compound	symmetry	system	observed	functional	remark	net magnetization [μ_B/atom]
IrRhCoCu	P3m1	spins up-up-down-down	-	PBEsol	-	0.0
C12H20CoN2O12	C2/m	-	-	r2SCAN+rVV10	-	0.1
B20 MnSi	-	-	saturation moment per atom = 0.2 μB (cubic B20, single crystal, SQUID magnetometry)	PBEsol+SOC	-	0.5
RhMn intermetallic	Pm-3m	-	-	r2SCAN+SOC	-	2.1
Na3NiO2 (sodium nickel oxide)	P42/mnm	AFM, alternating (001) planes	-	WC	-	0.0
TaCo6Ti5	Cmmm	at 5 GPa	-	LDA	doubtful	0.0
Ti2ZrMoSe8 (titanium zirconium molybdenum selenide)	C2/m	+3% equibiaxial strain in (100), other strain components zero	-	HISS	-	0.2
Fe3Pd4 intermetallic	R3	-	-	r²SCAN	-	1.5
Ru5Ni2Si4 (ruthenium nickel silicide)	P3m1	keeping the Ru5Ni2Ge4 lattice	-	r²SCAN	-	0.1
CsRb2MnO4 (cesium rubidium manganese oxide)	I-42m	external pressure of 0.5 GPa	-	AM05	-	0.2
D03 Fe3Si	-	-	saturation moment per atom = 1.2 μB (saturation magnetization)	LDA (VWN)	-	1.2
FeCo7 intermetallic	Pmmm	-	-	LAK	-	2.0